formula, symmetry, theory, V/N [Å³/atom], experiment
TlReCl4, "P-1, No. 2", r2SCAN+rVV10, 26.7, -
ScTaS4, P2/m, r2SCAN+rVV10, 21.2, -
Ca2Zn4GaSi3, "P-4m2, No. 115", r2SCAN, 18.0, -
Mn2TaGa, "Fm-3m, No. 225", r2SCAN, 14.6, -
TiAuGa, "P63/mmc, No. 194", r2SCAN, 16.4, -
Ba2CuIrO6, "I4/m, No. 87", r2SCAN, 13.3, -
ZnCrF5, "P21/c, No. 14", r2SCAN+U, 12.1, -
CaPd2Al3, "P6/mmm, No. 191", r2SCAN, 17.9, "volume 17.88 Å³/atom (293 K, diffraction)"
C10H20CaN2O8S2, "P-1, No. 2", r2SCAN+rVV10, 9.0, "volume 9.52 Å³/atom (293 K, diffraction)"
CaMg8Cu4, "I4/mmm, No. 139", r2SCAN, 18.8, -
ScTe5, "Cm, No. 8", r2SCAN+rVV10, 30.3, -
NaLiPo, "P4/nmm, No. 129", r2SCAN+rVV10, 26.6, -
IrSnGe, "F-43m, No. 216", r2SCAN, 19.5, -
CsKAuH3, P63/mmc, r2SCAN, 22.6, -
YMg5Pt2, "Immm, No. 71", r2SCAN, 20.8, -
CsAgZnSe2, "Cmme, No. 67", r2SCAN+rVV10, 28.3, -